First-principles data

Task: estimate the DFT-PBEsol result for PtAuRuAl (Pmmm) (at 9 GPa).
Answer: cell volume per atom 14 A^3/atom

Task: estimate the DFT-PBE result for MnSnBi (Fmmm) (-1.5% biaxial strain in the (010) plane).
Answer: cell volume per atom 22 A^3/atom

Q: What does PET-OMat-S (machine-learned potential) give for Si3C5 (P-43m)?
A: The cell volume per atom is 9 A^3/atom.

Task: estimate the DFT-PBE result for CuS (P42/mmc) (ε_[110] = -0.5%, uniaxial).
Answer: cell volume per atom 18 A^3/atom
When unstrained CuS (P63/mmc) is measured, the volume is 16.96 Å³/atom (295 K, diffraction).

Task: estimate the rev-vdW-DF2 result for SnCdPbTe4 (R3m) (ε_[0001] = -4.5%, uniaxial).
Answer: cell volume per atom 31 A^3/atom

Task: estimate the PBE+D4 result for CdSe (P-6m2).
Answer: cell volume per atom 24 A^3/atom
As measured, CdSe (P63mc) has a volume of 28.05 Å³/atom (diffraction).

Q: What does DFT (r2SCAN) give for TiPdGe (P-62m)?
A: The cell volume per atom is 16 A^3/atom.
When TiPdGe (P-62m) is measured, the volume is 15.52 Å³/atom (293 K, diffraction).

Task: estimate the rVV10 result for PtSnSe4 (P-3m1).
Answer: cell volume per atom 24 A^3/atom

Task: estimate the SevenNet-l3i5 (machine-learned potential) result for MnP-type FeAs (Pnma).
Answer: cell volume per atom 13 A^3/atom
In the lab, it shows a volume of 13.82 Å³/atom (diffraction).

Task: estimate the MACE-MPA-0 (machine-learned potential) result for CdPb3Te4 (P4/mmm).
Answer: cell volume per atom 34 A^3/atom

Task: estimate the SevenNet-l3i5 (machine-learned potential) result for NbTiBa2O6 (P4/mmm).
Answer: cell volume per atom 14 A^3/atom

Q: What does MACE-MPA-0 (machine-learned potential) give for AlRu2W (Fm-3m)?
A: The cell volume per atom is 14 A^3/atom.